1. ordered Mg<sub>0.5</sub>Zn<sub>0.5</sub>O (space group P-4m2, no. 115), (001) in-plane biaxial strain of -1.5%: r2SCAN0 calculated band gap 4.48 eV; vs experiment: Mg0.5Zn0.5O (alloy, P63mc): band gap = 4.5 eV (film)
2. Ti3WO8 (space group Immm): HSE12 calculated band gap 0.00 eV
3. SnPb<sub>3</sub>Ge<sub>2</sub>Si<sub>2</sub> (space group C2, no. 5): HSE06 calculated band gap 0.00 eV
4. half-Heusler LiMgSb, lattice fixed to that of LiMgBi: PBE0@PBE calculated band gap 2.35 eV
5. ordered Mg<sub>0.5</sub>Cd<sub>0.5</sub>S (space group R3m, no. 160), (0001) in-plane biaxial strain of -0.75%: WC calculated band gap 1.76 eV
6. Ba<sub>2</sub>WO<sub>5</sub> (space group Pnma, no. 62), +3.6% [100] uniaxial strain, lateral dimensions fixed: RS-DDH calculated band gap 5.04 eV; vs experiment: unstrained Ba2WO5 (Pnma): band gap = 3.9 eV (powder, UV-vis diffuse reflectance)
7. ordered Ga<sub>1.5</sub>Al<sub>0.5</sub>Se<sub>0.5</sub>Te<sub>2.5</sub> (space group Cm, no. 8): HSE06 calculated band gap 1.24 eV
8. Ba<sub>2</sub>SrZr<sub>3</sub>O<sub>9</sub> (space group P3m1, no. 156): HSE06 calculated band gap 4.79 eV
9. Be2Cd2HgTe5 (space group R3m): TASK calculated band gap 1.39 eV
10. GaAlSb2 (space group R3m), at 1 GPa: HSE06 calculated band gap 1.06 eV
11. Pd4Zn2AgSn (space group P4/mmm), on the lattice of Pd4Zn2InSn: r2SCAN calculated band gap 0.00 eV
12. Cd2STe (space group P-4m2), +3.6% uniaxial strain along [100]: TASK calculated band gap 1.74 eV
13. ScTi (space group P-6m2), 3 + 3 superlattice: HSE06 calculated band gap 0.00 eV
14. Al<sub>5</sub>N<sub>4</sub>Sb (space group I-4m2, no. 119): r2SCAN calculated band gap 0.00 eV
15. LaPtAl<sub>3</sub> (space group I4mm, no. 107): HSE06 calculated band gap 0.00 eV
16. Ti<sub>3</sub>S<sub>2</sub>Se<sub>4</sub> (space group P3m1, no. 156), +1% biaxial strain parallel to (0001), zero out-of-plane strain: BEEF-vdW calculated band gap 0.00 eV
17. ordered CdS<sub>0.6</sub>Te<sub>0.4</sub> (space group I-4m2, no. 119): HSE06 calculated band gap 1.37 eV; vs experiment: CdS0.6Te0.4 (alloy): optical gap = 1.54 eV (film, direct allowed transition, Tauc plot)
18. GaAlBAs<sub>3</sub> (space group P3m1, no. 156), 5 GPa: r2SCAN0 calculated band gap 2.09 eV
19. ordered MgS<sub>0.5</sub>Te<sub>0.5</sub> (space group P3m1, no. 156), +2.25% biaxial strain parallel to (0001), zero out-of-plane strain: LDA calculated band gap 1.35 eV
20. scandium triiodide (ScI<sub>3</sub>) (space group R-3, no. 148): LDA calculated band gap 1.68 eV
21. Rb<sub>2</sub>SnBrI<sub>3</sub> (space group Immm, no. 71): DD-r2SCANH+SOC calculated band gap 1.42 eV
22. beta-bismuth tetratitanate, (001) in-plane biaxial strain of +2%: LDA+U calculated band gap 2.42 eV; vs experiment: unstrained Bi2Ti4O11 (monoclinic, C2/c): optical gap = 3.24 eV (powder, UV-Vis diffuse reflectance)
23. strontium thioaluminate (SrAl<sub>2</sub>S<sub>4</sub>) (space group I422, no. 97): HSE06 calculated band gap 4.95 eV
24. CuInGa<sub>4</sub>O<sub>8</sub> (space group F-43m, no. 216): r2SCAN calculated band gap 0.00 eV
25. germanium tetrahydride (GeH<sub>4</sub>) (space group C2/c, no. 15), 8 GPa: MS2 calculated band gap 4.36 eV
26. MgSc2Au (space group Fm-3m): WC calculated band gap 0.00 eV
27. MgIn<sub>2</sub>S<sub>2</sub>Te<sub>2</sub> (space group C2, no. 5): HSE06 calculated band gap 1.93 eV
28. ordered AuGaTe<sub>1.5</sub>Se<sub>0.5</sub> (space group C2, no. 5), -3.6% biaxial strain parallel to (001), zero out-of-plane strain: LC-ωPBE calculated band gap 4.79 eV
29. AsSBr (space group P2<sub>1</sub>/m, no. 11): DD-RSH-CAM calculated band gap 2.08 eV; vs experiment: AsSBr (phase not stated): band gap = 2.5 eV (temperature dependence of conductivity)
30. ZrTi3 (space group Cmcm): PBEsol+DMFT calculated band gap 0.00 eV; vs experiment: Ti0.75Zr0.25 (alloy, α (hcp), P63/mmc): band gap = 0 eV (a metal, no gap)
31. NaMgIrH<sub>6</sub> (space group F-43m, no. 216): HSE06 calculated band gap 4.74 eV
32. ordered K<sub>2</sub>Si<sub>0.5</sub>Ge<sub>0.5</sub>P<sub>2</sub> (space group I222, no. 23), -2% axial strain in the [001] direction: HISS calculated band gap 2.13 eV